First-principles data

N₄NiV₅ in No. 187 by DFT-PBE → magnetic moment per atom 0.09 Bohr magnetons per atom
B₈Nb₃ in No. 69 by DFT-PBE → incompressibility 254 GPa
PaRbS₃ in No. 221 by DFT-r2SCAN → calculated Eg 1.49 eV
Co₄GaMn₂W in No. 123 by DFT-r2SCAN → E_form -0.17 eV per atom
Be₂W in No. 227 by DFT-r2SCAN → magnetic moment per atom 0.00 Bohr magnetons per atom
AsLa₅Sb₃ in No. 193 by DFT (LDA) → mass per unit volume 7.29 g/cm^3, DOS(EF) 1.09 per eV per atom
O₄ThTi in No. 141, temperature: 1200 by PET-MAD corrected by r2SCAN → CTE anisotropy Δα (max − min over a, b and c) between 300 K and 1200 K, from MD using a DFT-corrected force field 5.3 10⁻⁶/K, magnitude of the mean linear thermal expansion coefficient from 300 to 1200 K 4.3 10⁻⁶/K
BiO₄P in No. 88 by DFT-r2SCAN → atomic volume 11.8 Å³/atom; vs lab value: BiO4P (P21/m): volume 13.44 Å³/atom (diffraction)
Rb2TaOF5 in I4 by r2SCAN+rVV10 → atomic volume 18.4 Å³/atom
O₇Pa₂Si in No. 23 by DFT-r2SCAN → atomic volume 14.5 Å³/atom
Ba₂Br₄F₂Zn in No. 115 by DFT-r2SCAN → mass per unit volume 4.74 g/cm^3, formation energy with respect to competing phases 54 meV per atom, cohesive energy per atom 3.99 eV per atom
VSbO3 in R-3 by r2SCAN+rVV10 → magnetic moment per atom 0.00 Bohr magnetons per atom